In experiments on SnO2 (P42/mnm), the volume is 11.91 Å³/atom (diffraction). According to PBEsol, fluorite-type SnO₂ (Fm3̄m, #225) has a V/N of 11.0 Å³ per atom.

According to PBEsol, V₂Ti₂HfN₅ (Immm, #71) (+1.5% shear strain between [100] and [001]) has a N(E) within ~0.2 eV of E_F of 0.626 states/eV per atom, a strain energy per atom of 1.481 meV atom⁻¹ and a τ of 3.322 GPa.

At the HSE06 level, Ga7P4Sb3 (Cm) (Cm order with 33% unlike pairs) (remark: doubtful: it includes the strain energy of another functional's geometry) shows an energy relative to the Cm ordering with 52% unlike pairs of 1.118 meV atom⁻¹.

At the PET-OMat-S (machine-learned potential) level, Sn2GeSi (Pmm2) shows a V/N of 28.8 Å³ per atom.

According to PBE, Si6CGe5 (P3m1) (at 6 GPa) has a N(E) within ~0.4 eV of E_F of 0.088 states/eV per atom.

Measurements on unstrained WO3 (P21/c) find a density of 7.16 g/cm³. At the PBEsol level, ReO3-type WO₃ (-1% biaxial strain in the (001) plane) shows a volumetric mass density of 7.141 g/cc, a mean nearest-neighbor separation of 1.887 Å, a minimum first-shell coordination distance d_min of W of 1.882 Å, a d_max from W to its first coordination shell of 1.903 Å and a (001) out-of-plane strain of 0.146 %.

According to PBEsol, a two-dimensional (2D) nanosheet of GeO has an ionization potential of 5.61 eV.

At the PET-OMat-S (machine-learned potential) level, CsCl-type RuSi (Pm3̄m, #221) shows a bulk modulus B of 249 GPa.

At the PBE level, CuAu-ordered GaAlN₂ (P4̄m2, #115) shows an a-axis length of 3.170 Å, a unit cell dimension c of 4.466 Å, a volumetric mass density of 4.615 g/cc and a mean nearest-neighbor separation of 1.924 Å.

At the PBEsol level, β-Si₃N₄ (-1.2% biaxial strain in the (0001) plane) shows a (0001) out-of-plane strain of 0.549 %.

At the PET-MAD-S 1.6 (machine-learned potential) level, Pb₂GeSn (P3m1, #156) (at 4 GPa) shows a V/N of 32.4 Å³ per atom.

At the HSEsol level, a two-dimensional (2D) nanosheet of MoW₂S₆ shows a computed minimum direct band gap of 2.421 eV.

At the PBE level, Sb₅AlP₆ (Pm, #6) shows an enthalpy of formation of 0.04 eV per atom.

In experiments on SiC (R3m), the band gap is 2.86 eV (21R, 4.2 K, indirect, exciton gap (exciton binding energy not added)). According to PBEsol, 21R-SiC (R3m, #160) has a computed VBM–CBM gap of 1.75 eV.

According to PBEsol, PbSiC₂ (P3m1, #156) has an a-axis length of 3.385 Å, a unit cell dimension c of 11.28 Å, a volumetric mass density of 7.695 g/cc and a mean nearest-neighbor separation of 2.002 Å.

At the PBE level, a two-dimensional (2D) nanosheet of ScSbSe₂Te (remark: doubtful) shows an ionization potential of 4.55 eV.